Computed values

According to GGA-PBE, GeSiN2O (space group Cc) (+1% biaxial strain in the (100) plane) has a lattice parameter a of 9.173 Å, a cell parameter along the b axis of 5.745 Å, a unit-cell parameter c of 5.080 Å, a mass density of 3.591 g/cc, a mean nearest-neighbor separation of 1.709 Å and a shortest O–neighbor distance in the first coordination shell of 1.637 Å.
At the GGA-PBEsol level, 2H delafossite CuInO2 shows a mean atomic volume of 13.5 Å^3/atom. Measurements on CuInO2 (R-3m) find a volume of 13.60 Å³/atom (diffraction).
At the TPSS level, orthorhombic ordered PtGe0.5Si0.5 (space group Pmn21) (5 GPa) shows a density of states within about 0.2 eV of the Fermi energy of 0.229 states/eV per atom.
According to GGA-PBE, monoclinic AlGaO3 has a mean atomic volume of 10.2 Å^3/atom.
According to GGA-PBEsol, AuAl2Bi2 (space group C2/c) (+1% uniaxial strain along [001], other dimensions held) has a density of states within about 0.2 eV of the Fermi energy of 0.367 states/eV per atom, an E_strained − E_unstrained of 0.944 meV/atom and a longitudinal stress in uniaxial tension (+) or compression (−) of 1.068 GPa.
According to r²SCAN, hexagonal ordered Ge0.75Si0.25 (space group P-6m2) (+3% [0001] uniaxial strain) has a lowest q = 0 optical phonon frequency ν_opt (minus sign if imaginary) of 53.73 1/cm.
According to GGA-PBE, α-AlLiO2 (+2% (0001) biaxial strain) (remark: without LO-TO splitting) has a top zone-centre optical mode of 679 1/cm.
At the TASK level, Sn2Ge2Se3Te (space group Pm) (+3.38% shear strain between [010] and [001]) shows a computed E_g^dir of 1.157 eV.
According to SevenNet-0 (machine-learned potential), Hg2SSe (space group P3m1) has a bulk elastic modulus of 44 GPa.
At the GGA-PBEsol level, AgCuPdSn (space group Pm) (+1.2% biaxial strain in the (100) plane) shows a density of states within about 0.2 eV of the Fermi energy of 0.362 states/eV per atom, an E_strained − E_unstrained of 2.011 meV/atom and an average of the two in-plane principal stresses (tension taken as positive) of 1.690 GPa.
According to PBE0@PBE, an isolated sheet of InTe has a computed E_g^dir of 2.928 eV.
According to GGA-PBEsol, rhombohedral ordered PtGe0.25Si0.75 (space group R3) (cell parameters taken from Co4GeSi3) has a density of states within about 0.2 eV of the Fermi energy of 0.246 states/eV per atom.